RhZrGe (Pnma) by r2SCAN => mass density 8.84 g cm⁻³, ΔE vs. competing phases -91 meV/atom, atomisation energy per atom 6.01 eV atom⁻¹, total density of states (TDOS) at EF 0.62 per eV per atom
ZrSe3 (P2_1/m), temperature: 300 by r2SCAN+rVV10 => largest principal value of the r2SCAN BTE lattice thermal conductivity tensor at 300 K 7.88 W/m-K, isotopically pure average lattice thermal conductivity at 300 K (r2SCAN, BTE) 4.52 W/m-K, fractional four-phonon contribution to the inverse lifetime of heat-carrying phonons at 300 K from Boltzmann transport theory at the r2SCAN level 13.0 %, phonon mean free path at 50% cumulative lattice thermal conductivity at 300 K (BTE, r2SCAN) 34.1 nm, κph,a (300 K, r2SCAN BTE) 4.51 W/m-K, lattice thermal conductivity along the b axis at 300 K (BTE, r2SCAN) 7.88 W/m-K [experimental value: thermal conductivity = 5.4 W/(m K) (polycrystal, 82% dense, 300 K, PPMS)]
In2Cu2TeS3 (C2) by Boltzmann equation in r2SCAN+rVV10 => coherence fraction κC/(κP + κC) at 300 K from r2SCAN BTE calculations 1.42 %, κL,max/κL,min at 300 K (r2SCAN, BTE) 1.11, minimum principal component of κph(300 K) from the BTE at the r²SCAN level 6.18 W/m-K, mean fractional phonon linewidth at T = 300 K from r²SCAN Boltzmann transport calculations 2.19 %, average κ_lat (r2SCAN+vdW, 300 K) 6.42 W/m-K
CuGaSiSe4 (I-4) by r2SCAN => bulk modulus B0 45 GPa
(10-11)-oriented ordered Hf0.5Zr1.5C surface (R-3m) by r2SCAN => E_surf 2.3 J/m^2
Ga2Sc7Te2 (Imm2), wavelength: 633, thickness: 10 by PBEsol, for the best-conducting or the mean polarisation (remark: above a zero of ε1 at 0.59 eV that is too damped to count) => lowest plasmon energy for the most conductive or the average polarisation 14.62 eV
ZnCu2SiTeS3 (P1) by r2SCAN, of the electrons alone, at long wavelengths => birefringence 0.064, refractive index (RI) 2.791
Ni3Te2 (P2_1/m) by r2SCAN+rVV10, for the best-conducting or the mean polarisation (remark: above a zero of ε1 at 2.59 eV that is too damped to count) => lowest plasmon energy for the most conductive or the average polarisation 17.45 eV
K2Sb3Te6 (C2/m) by r2SCAN+rVV10 => formation energy per atom -0.4 eV atom⁻¹
(0 1 0)-oriented NiTi2Zr surface (Cmcm), spin polarisation off by r2SCAN => electron work function 3.6 eV
wurtz-stannite CdAg2SiS4 by DD-r2SCANH with spin-orbit coupling => difference between the lowest direct and fundamental band gaps (E_dir − Eg) in DD-r2SCANH 0.00 eV
paolovite (SnPd2) by r2SCAN => r²SCAN fraction of the positive part of CTE(300 K) compensated by modes with γi < 0 0.00 %, orientationally averaged coefficient of linear thermal expansion αL at 300 K from fully quasiharmonic r²SCAN calculations 16.9 ppm/K
SrLaMgTaO6 (Pc), (011) surface by r2SCAN => E_surf 1.5 J/m^2
(0 0 1)-oriented InSbS surface (Pnma) by r2SCAN+rVV10 => ionization energy 5.4 eV
alpha-ZnSO4 by r2SCAN => shear modulus G 39 GPa, elastic modulus (E) 101 GPa
C15b Ni5Hf by r2SCAN, Reuss's bound at 300 K => BR (300 K, r2SCAN) 194.7 GPa
(1 0 1)-oriented IrNa4O5 surface (I4) by r2SCAN (remark: may be polar) => E_surf 0.7 J/m^2
Mo5Nb7 (Cmmm) by r2SCAN => mass density 9.25 g cm⁻³, ΔE vs. competing phases 37 meV/atom, atomisation energy per atom 6.16 eV atom⁻¹, total density of states (TDOS) at EF 0.70 per eV per atom
(1 0 0)-oriented CuPS surface (Pnma) by r2SCAN+rVV10 => E_surf 0.7 J/m^2
Sn4Rh6B (P6_3/mmc) by r2SCAN, for the best-conducting or the mean polarisation (remark: above a zero of ε1 at 0.40 eV that is too damped to count) => lowest plasmon energy for the most conductive or the average polarisation 15.83 eV
VSCl (C2/m) by r2SCAN => maximum atomic magnetic moment μ_max 1.72 μB, magnetisation μ0M 0.37 T, energy gain of the FM state over the most stable alternative spin configuration 1 meV per magnetic atom
Lu2BeC2 (I4/mmm) by r2SCAN => formation energy per atom -0.4 eV atom⁻¹
Sr2YOsO6 (P21/c) by r2SCAN => volume per atom 14 Å3/atom
Ti3Sb (Pm-3n) by PBEsol => shear modulus G 30 GPa, elastic modulus (E) 83 GPa